DFT results

- antimony sesquioxide [P2_1/c]: PET-OMat-S+D3(BJ) (machine-learned potential) lowest optical phonon at the zone centre (negative if imaginary) 30.54 cm⁻¹
- ordered Ba2.5Ca1.5Cd [P1]: HSE06 volume 48.3 Å³/atom
- Al4P2AsSb [Amm2], +0.75% biaxial strain in the (001) plane: N12 computed smallest direct gap 0.719 eV
- As1 I1 Te1 [P6_3mc]: TASK mean electron mass 0.33 m_e
- Al3 Pd1 Ti2 [R-3m]: r2SCAN net moment 0.39 μB/atom
- C1 O1 Ta1 V1 [P-6m2]: PBEsol resistivity times mean free path, ρλ (in the basal plane) 10.62 10⁻¹⁶ Ω m², resistivity times mean free path, ρλ (along c) 8.605 10⁻¹⁶ Ω m²
- GaP2 [Pa-3], on the lattice of SiP2: HSE12s (remark: doubtful) density of states within about 0.4 eV of the Fermi level 0.345 states/eV per atom
- Cl2 Cs1 [C2/m], at the lattice parameters of CsBr2: r2SCAN (remark: without LO-TO splitting) top optical phonon 366 cm-1
- ZrSeTe [C2/m], -0.8% uniaxial strain along [100]: LDA density of states within about 0.2 eV of the Fermi level 0.164 states/eV per atom
- Hg3STe2 [P63mc]: PBEsol shear modulus (Hill average) 12.82 GPa, Young's modulus (Hill average) 35.11 GPa, elastic constant C11 61.28 GPa, elastic constant C12 38.98 GPa, elastic constant C13 31.78 GPa, elastic constant C33 77.96 GPa
- C1 Ge2 Si2 [R3m], (0001)-plane biaxial strain: +2.4%: HSE06 volume 17.5 Å³/atom
- Ba2 Br1 Cl1 H2 O2 [P3m1]: PET-MAD-S 1.6 (machine-learned potential) volume 22.9 Å³/atom
- titanium [P6/mmm], under uniaxial strain of -0.75% in the [0001] direction: optB88-vdW volume 16.7 Å³/atom; vs experimental value: unstrained Ti (P63/mmc): volume 17.66 Å³/atom (diffraction)
- Al4 As3 N1 [Amm2]: HSEsol computed band gap 0.00 eV
- Nb1 O6 Sn1 Ta1 [Cm], (001)-plane biaxial strain: -0.5%: HSE06 strain normal to the (001) plane 0.815 %
- C1 Hf3 N3 Nb1 [Immm], at the lattice parameters of Hf3ZrCN3: HSE06 computed band gap 0.00 eV
- SrZnSi [P63/mmc]: PET-OMat-S (machine-learned potential) energy of formation -0.43 eV/atom
- Au1 Mg1 Pd2 [P4/mmm]: EAM (force field) lowest optical phonon at the zone centre (negative if imaginary) 99.41 cm⁻¹
- tetragonal silver gallium disulfide, under uniaxial strain of +0.75% in the [001] direction: WC (remark: without LO-TO splitting) top optical phonon 353 cm-1; vs experimental value: unstrained AgGaS2 (I-42d): highest zone-centre phonon 368 cm⁻¹ (a transverse E mode)
- As1 B4 N2 P1 [R3m], under uniaxial strain of -0.5% in the [0001] direction: PBEsol density of states within about 0.2 eV of the Fermi level 0.043 states/eV per atom, energy relative to the unstrained cell 0.350 meV/atom, uniaxial stress, positive in tension -2.653 GPa
- Hf1 Mg1 O5 Si1 [C2/c]: PBEsol (remark: doubtful) hole mass (harmonic mean over directions) 3.068 m_e
- P1 Sb1 Zn1 [P3m1]: HSE06 computed band gap 0.00 eV
- B1 In3 N2 P2 [P3m1]: HSE06 computed band gap 0.00 eV
- Cd1 Cu4 O6 Sr1 [Pmm2]: HSE06 computed band gap 0.00 eV